We ran PET-OMat-S (machine-learned potential) on InGa2Al3As6 (P3m1) and found that its bulk modulus B_0 is 61 GPa. We ran PET-OMat-S (machine-learned potential) on CdS2O7 (P-1) and found that its shear modulus (VRH average) is 12.19 GPa, its Young's modulus E in the Hill approximation is 31.65 GPa, its ν (Hill average) is 0.299, its isotropic aggregate V_P is 3.813 km s⁻¹, its polycrystalline transverse sound velocity is 2.043 km s⁻¹ and its elastic Debye temperature θ_D is 267.3 K. When Ta4Mo3 (I4/mmm) (under uniaxial strain of -1% in the [100] direction) is calculated with PET-MAD-S 1.6 (machine-learned potential), the V/N is 16.9 Å^3/atom. When SiSn (P4_122) is calculated with LDA, the V/N is 26.0 Å^3/atom. We ran PET-MAD-S 1.6 (machine-learned potential) on Ag2CuAsSe4 (C2) and found that its V/N is 24.4 Å^3/atom. When Cd2HgZn2Te5 (I-4m2) (on the lattice of Mg2HgZn2Te5) is calculated with HSE06, the computed direct band gap is 1.483 eV. We ran MACE-MPA-0 (machine-learned potential) on In3GaN4 (P3m1) and found that its minimum optical phonon frequency ω_min at the Γ point (imaginary modes negative) is 67.30 cm^-1. We ran PBEsol on TaTiSi (P4/nmm) (in the ZrTiSi lattice) and found that its mean density of states in a window of roughly ±0.2 eV centred on E_F is 0.564 states/eV per atom. We ran PBEsol on Ni2AgCu6Sn3 (Imm2) (under 20 GPa) and found that its V/N is 12.5 Å^3/atom. When Mn3Si (Pm-3m) is calculated with PBEsol, the elastic stiffness c12 is 219.4 GPa, the elastic stiffness c44 is 158.2 GPa, the maximum atom-resolved spin moment is 1.597 Bohr magnetons, the ν (Hill average) is 0.354, the isotropic aggregate V_P is 6.816 km s⁻¹ and the polycrystalline transverse sound velocity is 3.239 km s⁻¹. Experimentally, Mn3Si (Fm-3m) has an ordered moment of 0.19 μB (single crystal, for Mn, single-crystal neutron diffraction). When TlSbF6 (R-3) is calculated with LDA, the bulk modulus B_0 is 36 GPa. When Mg2CdZnO4 (P3m1) is calculated with r²SCAN+D4 (remark: without LO-TO splitting), the top zone-centre optical mode is 634 cm^-1. We ran PBEsol on Au2AgSn (P4/mmm) and found that its ΔH_f is -0.10 eV per atom. We ran M06-SX on Ba4SnF10 (I4/m) and found that its computed direct band gap is 6.424 eV. When SnSi5 (P3m1) is calculated with PET-OMat-S (machine-learned potential), the shear modulus (VRH average) is 47.31 GPa, the Young's modulus E in the Hill approximation is 116.9 GPa, the elastic stiffness c11 is 139.1 GPa, the elastic stiffness c12 is 43.52 GPa, the elastic stiffness c13 is 33.09 GPa and the elastic stiffness c33 is 166.1 GPa. When MoPd (R-3m) is calculated with r2SCAN, the density is 11.09 g/cm3, the avg. NN distance r_NN is 2.751 Å, the lattice parameter along the a axis is 2.751 Å, the lattice constant c is 13.87 Å and the minimum nearest-neighbour distance for Pd is 2.751 Å. We ran AM05 on FeTe (Cmcm) (in the VTe lattice) and found that its mean density of states in a window of roughly ±0.4 eV centred on E_F is 1.587 states/eV per atom and its maximum atom-resolved spin moment is 2.706 Bohr magnetons. Experimentally, unstrained FeTe (P4/nmm) has an ordered moment of 2 μB (for Fe, approximate value, slight excess Fe, neutron diffraction). We ran RS-DDH on Rb2TeCl4Br2 (I4/mmm) and found that its computed direct band gap is 4.222 eV. We ran HSE06 on IrCo5 (P-62m) (remark: doubtful: it relaxed to a cell whose proportions differ from the given one's by over 8%) and found that its V/N is 12.1 Å^3/atom. When In4Ga3P5Sb2 (R3m) is calculated with PBEsol, the V/N is 20.6 Å^3/atom. We ran MACE-MPA-0 (machine-learned potential) on TiVCo4 (F-43m) and found that its minimum optical phonon frequency ω_min at the Γ point (imaginary modes negative) is 35.58 cm^-1. We ran PBEsol on Gd2Ni8AlGe (Immm) and found that its computed E_g is 0.00 eV. When VN4 (P-1) is calculated with MS1 (remark: not the ground state), the mean density of states in a window of roughly ±0.2 eV centred on E_F is 0.219 states/eV per atom, the spin polarisation in the vicinity of the Fermi level is 5.37 % and the maximum atom-resolved spin moment is 2.153 Bohr magnetons. When Ru5Ir (Amm2) is calculated with PET-OMat-S (machine-learned potential), the minimum optical phonon frequency ω_min at the Γ point (imaginary modes negative) is 108.8 cm^-1.